Within DFT-r2SCAN, TiAl2 (space group Cmmm) is found to have a formation energy of -0.48 eV per atom.
Within rVV10, ordered Ge0.5Si0.5O2 (space group P2) (remark: doubtful: it includes the strain energy of another functional's geometry) is found to have a formation energy of -2.25 eV per atom.
Within DFT-r2SCAN, ordered Cd0.2Zn0.8Te0.1S0.5Se0.4 (space group Pm) (remark: doubtful: it includes the strain energy of another functional's geometry) is found to have a formation energy of -0.81 eV per atom.
An isolated sheet of ordered W0.5Mo0.5Se2 (space group C2/m) (thickness 1 layer) was studied in DFT (LDA) (remark: doubtful: it includes the strain energy of another functional's geometry), where its formation energy equals -0.55 eV per atom.
RhIrO4 (space group Cmmm) was studied in DFT-PBEsol, where its formation energy equals -0.94 eV per atom.
Within DFT (LDA), CdZn5S6 (space group P3m1) is found to have a formation energy of -0.85 eV per atom.
ordered In0.4Ga0.2Al0.4As0.2Sb0.8 (space group C2) was studied in BLYP+D3(BJ) (remark: doubtful: it includes the strain energy of another functional's geometry), where its formation energy equals -0.18 eV per atom.
rock-salt LiF was studied in DFT-PBE (remark: doubtful: it includes the strain energy of another functional's geometry), where its formation energy equals -2.93 eV per atom. Measurements on LiF (Fm-3m) find a formation enthalpy of -146.3 kcal/mol (rock-salt).
Within PET-OMat-S (machine-learned potential), Si3Ge2C3 (space group Cmm2) is found to have a formation energy of 0.34 eV per atom.
Within PET-MAD-S 1.6 (machine-learned potential), TiPtSe2Te2 (space group Pm) (remark: doubtful: it includes the strain energy of another functional's geometry) is found to have a formation energy of -0.70 eV per atom.
MgSiO3 (space group C2/m) was studied in SevenNet-l3i5 (machine-learned potential), where its formation energy equals -2.57 eV per atom. As measured, MgSiO3 (enstatite, Pbca) has a formation enthalpy of -1546.8 kJ/mol (298 K).
Within DFT-PBE, Li2PdH4 (space group I4/mmm) is found to have a formation energy of -0.30 eV per atom.
Within DFT-r2SCAN, YLu3Ni4Sb4 (space group P-43m) is found to have a formation energy of -0.97 eV per atom.
Within DFT-PBE, TiHfO4 (space group Pmn21) is found to have a formation energy of -3.25 eV per atom. In the lab, TiHfO4 (orthorhombic alpha-PbO2 type, disordered, Pbcn) shows a formation enthalpy of -2034 kJ/mol (powder, 298 K, oxide-melt solution calorimetry with tabulated oxide enthalpies).
Nb3Mo3N4 (space group P4mm) was studied in SevenNet-0 (machine-learned potential), where its formation energy equals -0.74 eV per atom.
SnPtS2Se2 (space group Pm) was studied in DFT (LDA) (remark: doubtful: it includes the strain energy of another functional's geometry), where its formation energy equals -0.46 eV per atom.
Within revPBE+D3(BJ), a sheet of InSbTe3 (space group R3m) (1 layer) (remark: doubtful: it includes the strain energy of another functional's geometry) is found to have a formation energy of -0.05 eV per atom.
ordered Ba2MgInSi0.5Ge1.5 (space group Fmm2) was studied in DFT-r2SCAN, where its formation energy equals -0.54 eV per atom.
Na2Au (space group I4/mcm) was studied in r2SCAN+D3(BJ) (remark: doubtful: it includes the strain energy of another functional's geometry), where its formation energy equals -0.28 eV per atom.
AlBNP (space group P3m1) was studied in PET-OMAD-S (machine-learned potential), where its formation energy equals -0.80 eV per atom.
Within PBE+rVV10L, ordered Zr0.5Ti0.5Si2 (space group Pmmn) (remark: doubtful: it includes the strain energy of another functional's geometry) is found to have a formation energy of -0.63 eV per atom.
GeSb2Se2Te2 (space group R3m) was studied in DFT (LDA) (remark: doubtful: it includes the strain energy of another functional's geometry), where its formation energy equals -0.03 eV per atom.
WMo6 (space group C2/m) was studied in PET-OMAD-S (machine-learned potential), where its formation energy equals 0.00 eV per atom.
Within PET-OMat-S (machine-learned potential), SnPt2SSe5 (space group Cm) (remark: doubtful: it includes the strain energy of another functional's geometry) is found to have a formation energy of -0.37 eV per atom.
Pb4Si4C5Ge3 (space group Pm) was studied in DFT-r2SCAN, where its formation energy equals 0.68 eV per atom.
Within DFT-PBEsol, HfZr (space group P-6m2) (remark: doubtful: it includes the strain energy of another functional's geometry) is found to have a formation energy of 0.01 eV per atom.
SnC3Si8 (space group Cm) was studied in PET-OMat-S (machine-learned potential), where its formation energy equals 0.22 eV per atom.
An isolated sheet of Y8Cl7F was studied in DFT-PBE, where its formation energy equals -1.62 eV per atom.
Re2N (space group P63/mmc) was studied in DFT-PBE (remark: doubtful: it includes the strain energy of another functional's geometry), where its formation energy equals -0.04 eV per atom. In the lab, Re2N (phase not stated) shows a formation enthalpy of 4.1 kJ/mol (298 K).
ScGaO3 (space group R32) was studied in SevenNet-l3i5 (machine-learned potential), where its formation energy equals -2.63 eV per atom.
ScAlIn2O6 (space group R3) was studied in PW91, where its formation energy equals -2.44 eV per atom.
Within DFT-PBE, Cu3AlIn2O6 (space group C2/m) (remark: doubtful: it includes the strain energy of another functional's geometry) is found to have a formation energy of -1.41 eV per atom.